Calculated properties

HSE06 run on Na2Ga2O2SSe [Pm] finished: a = 5.659 Å, b = 3.748 Å, c = 7.295 Å
r2SCAN run on C5Nb4W2 [C2, No. 5], phosphorus dopant on a carbon site (site 4 of 5), 1 in 15 finished: a = 5.487 Å, b = 9.532 Å, c = 5.424 Å, average of the 6 shortest interatomic distances from the doping site = 2.386 Å, ΔV_atom/V_atom = 2.649 %
r2SCAN run on ordered CuInS1.5Te0.5 [C2, No. 5], zinc dopant on a copper site, 1 in 8 finished: a = 12.80 Å, b = 5.742 Å, c = 5.721 Å, average of the 4 shortest interatomic distances from the doping site = 2.437 Å, ΔV_atom/V_atom = 1.584 %
PBEsol run on AlCe3N [Pm-3m, No. 221] finished: a = 4.790 Å [expt.: a = 5.008 Å (cubic, nitrogen-deficient)]
r2SCAN run on Ba2SrTaO6 [P21/c], Na substituting for Sr, 1 in 4 finished: a = 6.148 Å, b = 6.086 Å, c = 10.56 Å, average of the 6 shortest interatomic distances from the doping site = 2.368 Å, ΔV_atom/V_atom = -1.597 %
r2SCAN run on CaIr2Si [I41/amd, No. 141], germanium dopant on a silicon site, 1 in 8 finished: a = 4.163 Å, c = 33.51 Å, average of the 5 shortest interatomic distances from the doping site = 2.462 Å, ΔV_atom/V_atom = 0.653 %
r2SCAN run on CdHgSSe [P3m1] finished: a = 4.266 Å, c = 20.89 Å
r2SCAN run on CoGeTi [P63mc, No. 186] finished: a = 3.968 Å, c = 6.084 Å, density = 7.183 g/cm³, ⟨dNN⟩ = 2.412 Å, shortest interatomic distance = 2.369 Å
r2SCAN run on CoFe4Ga [P4/mmm, No. 123], tin dopant on a gallium site, 1 in 4 finished: a = 2.982 Å, c = 8.242 Å, average of the 14 shortest interatomic distances from the doping site = 2.734 Å, ΔV_atom/V_atom = 2.378 %
r2SCAN run on PdS [P42/mmc, No. 131], selenium dopant on a sulfur site, 12.5% Se finished: a = 3.521 Å, c = 6.207 Å, average of the 4 shortest interatomic distances from the doping site = 2.397 Å, ΔV_atom/V_atom = 2.027 %
r2SCAN run on BaCd2 [Imma, No. 74] finished: a = 5.283 Å, b = 8.463 Å, c = 8.547 Å, density = 6.295 g/cm³, ⟨dNN⟩ = 3.199 Å, shortest interatomic distance = 3.013 Å
r2SCAN run on Br2O6Sr [Cc, No. 9], nitrogen dopant on an oxygen site (site 6 of 6), 1 in 24 finished: a = 7.561 Å, b = 11.75 Å, c = 7.423 Å, mean dopant–nearest-neighbour distance = 1.756 Å, ΔV_atom/V_atom = 0.068 %
r2SCAN run on Fe3C-type Pt3Si, antimony dopant on a silicon site, 1 in 8 finished: a = 5.694 Å, b = 7.638 Å, c = 5.601 Å, average of the 6 shortest interatomic distances from the doping site = 2.634 Å, ΔV_atom/V_atom = 2.582 %
r2SCAN run on K2SbTe4Y [P2/m, No. 10], iodine dopant on a tellurium site (next to 2 Sb and 1 Y), 1 in 16 finished: a = 7.836 Å, b = 4.587 Å, c = 8.526 Å, average of the 3 shortest interatomic distances from the doping site = 3.350 Å, ΔV_atom/V_atom = 1.601 %
r2SCAN run on Ag2GeK2S4 [Fddd, No. 70] finished: a = 6.378 Å, b = 13.38 Å, c = 21.07 Å
r2SCAN run on Ga3MgY4 [P4/mmm, No. 123], silver dopant on a magnesium site, 1 in 4 finished: a = 5.089 Å, c = 7.233 Å, average of the 8 shortest interatomic distances from the doping site = 3.088 Å, ΔV_atom/V_atom = -0.510 %
PBEsol run on CoGeIrMn [F-43m, No. 216] finished: a = 5.881 Å
r2SCAN run on GeMn2 [P63/mmc, No. 194] finished: a = 4.246 Å, c = 5.278 Å
r2SCAN run on ThSi2-type Si2Y [I41/amd, No. 141], silver dopant on a silicon site, 12.5% Ag finished: a = 4.091 Å, c = 13.97 Å, average of the 3 shortest interatomic distances from the doping site = 2.378 Å, ΔV_atom/V_atom = 1.529 %
r2SCAN run on Ni3Si [Pm-3m, No. 221], manganese dopant on a silicon site, 1 in 8 finished: a = 3.476 Å, average of the 12 shortest interatomic distances from the doping site = 2.497 Å, ΔV_atom/V_atom = 1.034 %
r2SCAN run on AuGa2Pt [Pmc21, No. 26] finished: a = 3.555 Å, b = 6.423 Å, c = 5.858 Å, density = 13.20 g/cm³, ⟨dNN⟩ = 2.536 Å, mean Au–neighbor distance (10 nearest neighbors) = 2.815 Å
PBEsol run on InNi2Pr [Pmma, No. 51] finished: a = 5.100 Å, b = 4.011 Å, c = 6.938 Å, density = 8.730 g/cm³, ⟨dNN⟩ = 2.562 Å, mean Pr–neighbor distance (13 nearest neighbors) = 3.079 Å [expt.: a = 5.214, b = 4.107, c = 7.127 Å (single crystal, 295 K, single-crystal X-ray diffraction, on the paper's own axes)]
r2SCAN run on PdSiTi [P-62m, No. 189] finished: a = 6.411 Å, c = 3.730 Å, density = 6.842 g/cm³, ⟨dNN⟩ = 2.507 Å, shortest interatomic distance = 2.420 Å
r2SCAN run on BaSi2 [P6/mmm, No. 191], magnesium dopant on a silicon site, 1 in 24 finished: a = 4.146 Å, average of the 3 shortest interatomic distances from the doping site = 2.551 Å
r2SCAN run on Pt8W [I4/mmm, No. 139], silver dopant on a platinum site (next to 10 Pt and 2 W), 1 in 24 finished: a = 8.384 Å, c = 3.925 Å, average of the 12 shortest interatomic distances from the doping site = 2.789 Å, ΔV_atom/V_atom = 0.365 %
PBEsol run on Ta4CuTe4Se4 [I-4m2], Ru substituting for Ta, 1 in 8 finished: a = 7.551 Å, c = 10.63 Å, average of the 3 shortest interatomic distances from the doping site = 2.520 Å, ΔV_atom/V_atom = -1.677 %
PBEsol run on GeNi4Sb3Y2 [C222, No. 21] finished: a = 6.007 Å, b = 6.013 Å, c = 9.890 Å
r2SCAN run on BeLa3LuS7 [P63], P substituting for S (site 1 of 3), 1 in 14 finished: a = 10.27 Å, c = 6.269 Å, mean dopant–nearest-neighbour distance = 2.159 Å, ΔV_atom/V_atom = 0.784 %
r2SCAN run on Sr2CaSnTe4 [P2/m], Bi substituting for Sn, 1 in 4 finished: a = 7.995 Å, b = 4.697 Å, c = 8.025 Å, average of the 6 shortest interatomic distances from the doping site = 3.251 Å, ΔV_atom/V_atom = 0.568 %
r2SCAN run on BeCu2S4Si [I-42m, No. 121], lead dopant on a copper site, 1 in 10 finished: a = 5.018 Å, c = 10.95 Å, average of the 4 shortest interatomic distances from the doping site = 2.726 Å, ΔV_atom/V_atom = 3.837 %
r2SCAN run on Rh2SnTi [I4/mmm, No. 139] finished: a = 4.120 Å, c = 7.311 Å
HSE06 run on TaNbO5 [Cc] finished: a = 8.275 Å, b = 6.433 Å, c = 7.797 Å